* Nb, (110) face, 18.7 Å thick film: GGA-PBEsol DOS within ~0.2 eV of EF 1.421 states/eV per atom
* NiAs (nickel arsenide) in Cmc2₁: DFT-LDA DOS within ~0.4 eV of EF 0.561 states/eV per atom
* Bi₂Te₃ (bismuth telluride) in R-3m, 2D slab, 1L: HSE calculated band gap 1.6 eV; vs expt.: Bi2Te3 (R-3m): band gap 0.1 eV (film, 2 layers, Scanning tunnelling spectroscopy)
* D019 Fe₃Ge in P6₃/mmc: GGA-PBEsol cell length a 5.077 Å, c lattice constant 4.160 Å, theoretical density 8.589 g/cm³, mean distance to the closest neighbouring atom 2.493 Å, minimum interatomic distance 2.478 Å; vs expt.: a = 5.19, c = 4.22 Å (hexagonal D0_19 (ε))
* Al₆As₃SbP₂ in Cm, neutral Sb antisite on the Al site (Sb(Al)) (site 2 of 4), 36-atom supercell, referenced to the pure elements: GGA-PBEsol formation enthalpy 2.3 eV
* Sn₃SiS₄Se₄, 2D slab: GGA-PBE (remark: doubtful) electron affinity 5.6 eV
* CuPt-ordered GaAlAs₂ in R3m, neutral Ga vacancy (V(Ga)), 28-atom supercell, referenced to the pure elements: PET-OMat-S (machine-learned potential) formation enthalpy 3.4 eV
* In₂Al₈P₅Sb₂As₃ in Cm: GGA-PBEsol atomic volume 24 Å³/atom
* CaF₂ (calcium fluoride), (010)-oriented film, ≈7 Å thick, F → H substitution at the outermost F sites: GGA-PBEsol electron affinity 1.1 eV
* gupeiite (Fe₃Si), (110) face, 5.9 Å thick film: GGA-PBEsol maximum local spin moment 2.544 μ_B
* rhombohedral Bi₂Se₃ in R-3m: MACE-MPA-0+D3(BJ) (machine-learned potential) atomic volume 28 Å³/atom; vs expt.: volume 28.38 Å³/atom (diffraction)
* hexagonal close-packed Y, neutral monovacancy (V(Y)), 36-atom supercell, referenced to the pure elements: GGA-PBEsol formation enthalpy 1.9 eV